{"formula": "antifluorite Li2O", "case": "+1.6% biaxial strain in the (111) plane", "xc": "PBEsol", "static permittivity": 7.6, "expt.": "unstrained Li2O (Fm-3m): static permittivity = 6 (at 7-15 GHz, before irradiation, microwave cavity perturbation)"}
{"formula": "In4PAs2Sb", "sg": "Pm", "case": "-1% uniaxial strain along [010]", "xc": "LDA", "energy relative to the unstrained cell [meV/atom]": 0.688, "uniaxial stress, positive in tension [GPa]": -0.767}
{"formula": "rhombohedral BiAlO3", "sg": "R3c", "case": "-2% biaxial strain in the (0001) plane", "xc": "PBEsol", "mean electron mass [electron masses]": 0.38}
{"formula": "ZnMg3Si2O8", "sg": "R-3m", "case": "+1.6% biaxial strain in the (0001) plane", "xc": "PBEsol", "theoretical band gap [eV]": 3.13}
{"formula": "Ge2STe", "sg": "Cm", "case": "-1% biaxial strain in the (100) plane", "xc": "PBE", "remark": "doubtful", "hole mass (harmonic mean over directions) [m_e]": 0.086}
{"formula": "Al4Cu11Ag", "sg": "P-4m2", "case": "+1.5% biaxial strain in the (001) plane", "xc": "EAM (force field)", "remark": "doubtful: it relaxed to a cell whose proportions differ from the given one's by over 8%", "energy relative to the unstrained cell [meV/atom]": 0.730, "mean in-plane stress, positive in tension [GPa]": 0.580}
{"formula": "SbB5N6", "sg": "Cm", "xc": "LAK", "hole mass (harmonic mean over directions) [m_e]": 1.219}
{"formula": "ZrAgS2", "sg": "R3m", "xc": "r2SCAN", "energy of formation [eV per atom]": -1.16}
{"formula": "Al2Cu4AgNi", "sg": "R3m", "xc": "PET-OMat-S (machine-learned potential)", "bulk modulus [GPa]": 133}
{"formula": "CoMg3Si2O8", "sg": "Pmc21", "xc": "PBEsol", "largest spin moment on one atom [μB]": 2.592}
{"formula": "SiGe", "sg": "P21/m", "case": "-1.2% biaxial strain in the (001) plane", "xc": "GFN1-xTB (tight binding)", "remark": "without LO-TO splitting", "top optical phonon [cm⁻¹]": 450, "expt.": "Si0.5Ge0.5 (diamond-type random alloy, Fd-3m): highest zone-centre phonon = 490 cm⁻¹ (film, 300 K, Raman scattering)"}
{"formula": "CdCs2Te2O6", "sg": "R-3m", "xc": "PBEsol", "mean electron mass [electron masses]": 2.12}